When Cs2Pt3S2Se2 (Fmm2) (-1% biaxial strain parallel to (001)) is calculated with DFT-PBEsol, the lattice constant a is 6.444 Å, the lattice constant b is 10.99 Å, the lattice constant c is 13.88 Å, the density is 7.255 g/cm³, the mean distance to the nearest neighbour is 2.665 Å and the shortest distance from Pt to its first shell of neighbours is 2.333 Å.

When Th2Sn3Bi3 (R-3m) (ε_[0001] = +1.5%, uniaxial) is calculated with DFT (r2SCAN), the lattice constant a is 6.836 Å, the lattice constant c is 17.06 Å, the density is 10.44 g/cm³, the mean distance to the nearest neighbour is 3.418 Å, the shortest distance from Bi to its first shell of neighbours is 3.418 Å and the longest distance from Bi to its first shell of neighbours is 3.460 Å.

We ran DFT-PBEsol on zinc-blende GaAs (F-43m) and found that its lattice constant a is 5.690 Å, its density is 5.215 g/cm³, its mean distance to the nearest neighbour is 2.464 Å, its shortest distance from As to its first shell of neighbours is 2.464 Å and its longest distance from As to its first shell of neighbours is 2.464 Å. As measured, it has a = 5.653 Å (cubic zinc blende, XRD peak at bulk reference position) and a density of 5307 kg/m³ (cubic, single crystal).

We ran rev-vdW-DF2 on CrFeCl4 (Cm) (-1.2% biaxial strain in the (001) plane) and found that its lattice constant a is 6.220 Å, its lattice constant b is 3.417 Å, its lattice constant c is 11.71 Å, its density is 3.337 g/cm³, its mean distance to the nearest neighbour is 2.410 Å and its shortest distance from Fe to its first shell of neighbours is 2.446 Å.